ordered NiGe0.5Si0.5 (No. 26), -3% biaxial strain in the (001) plane
functional: PBEsol
volume: 12.2 Å³ per atom

NbTi3Si2Ge2 (Pm), +1.5% biaxial strain in the (001) plane
functional: PBE
volume: 16.0 Å³ per atom

α-GeTe (R3m), +0.75% biaxial strain in the (0001) plane
functional: PET-OMat-S (machine-learned potential)
volume: 28.5 Å³ per atom
measured: unstrained GeTe (Fm-3m): volume 26.81 Å³/atom (diffraction)

LuInTa2O8 (No. 3), +3% biaxial strain in the (001) plane
functional: r²SCAN
volume: 12.7 Å³ per atom

ordered Si0.5Ge0.5 (No. 12)
functional: PET-MAD-S 1.6 (machine-learned potential)
volume: 21.4 Å³ per atom

Li2ZrN2 (No. 164)
functional: SevenNet-l3i5+D3(BJ) (machine-learned potential)
volume: 10.0 Å³ per atom

NaMgP (No. 186)
functional: PET-MAD-S 1.6 (machine-learned potential)
volume: 24.9 Å³ per atom

Na3As-type Na3Sb, +1.5% biaxial strain in the (0001) plane
functional: PBE+D3(BJ)
volume: 28.7 Å³ per atom
measured: unstrained Na3Sb (P63/mmc): volume 29.48 Å³/atom (diffraction)

Al6N5As (Cm)
functional: MACE-MPA-0 (machine-learned potential)
volume: 12.3 Å³ per atom

ordered Si0.75Ge0.25O2 (No. 5)
functional: rigid-ion Morse (force field)
volume: 14.5 Å³ per atom

HfTi3O8 (Cmmm), +1.5% biaxial strain in the (010) plane
functional: GFN1-xTB (tight binding)
volume: 9.9 Å³ per atom

Ge2As2Te5 (No. 164), at 1.5 GPa
functional: LDA
volume: 25.1 Å³ per atom

Ga2AlPAs2 (No. 6), -2% biaxial strain in the (001) plane
functional: GFN1-xTB (tight binding)
volume: 22.1 Å³ per atom

rock salt CaSe, at 0.5 GPa
functional: r²SCAN+D4
volume: 25.6 Å³ per atom

Ag2CuNi (No. 123), at 16 GPa
functional: SevenNet-0 (machine-learned potential)
volume: 13.3 Å³ per atom

ordered Ta0.75Nb0.25C (No. 47)
functional: SevenNet-l3i5 (machine-learned potential)
volume: 11.3 Å³ per atom

MoFeAl6 (C2/m), -1.2% biaxial strain in the (100) plane
functional: EAM (force field)
remark: doubtful: it relaxed to a cell whose proportions differ from the given one's by over 8%
volume: 16.1 Å³ per atom

rock salt ScN (No. 225)
functional: r²SCAN
volume: 11.5 Å³ per atom
measured: volume 11.39 Å³/atom (diffraction)

LaYGa2O6 (No. 225)
functional: MACE-MPA-0 (machine-learned potential)
volume: 11.7 Å³ per atom

ordered Ba0.5Sr0.5ZrO3 (No. 123), +3.6% biaxial strain in the (001) plane
functional: PET-OMAD-S (machine-learned potential)
volume: 15.2 Å³ per atom

ordered In0.75Ga0.25Te0.5Se0.5 (No. 8), -1.5% uniaxial strain along [100]
functional: PET-MAD-S 1.6+D3(BJ) (machine-learned potential)
volume: 31.2 Å³ per atom

Na3OCl (No. 221)
functional: PET-OMAD-S (machine-learned potential)
volume: 18.1 Å³ per atom
measured: volume 18.18 Å³/atom (diffraction)

Be2Zn3S3Se2 (R3m)
functional: WC
volume: 18.7 Å³ per atom

In2Ga5AlN8 (Cm), +1.5% biaxial strain in the (100) plane
functional: PET-OMat-S+D3(BJ) (machine-learned potential)
volume: 12.6 Å³ per atom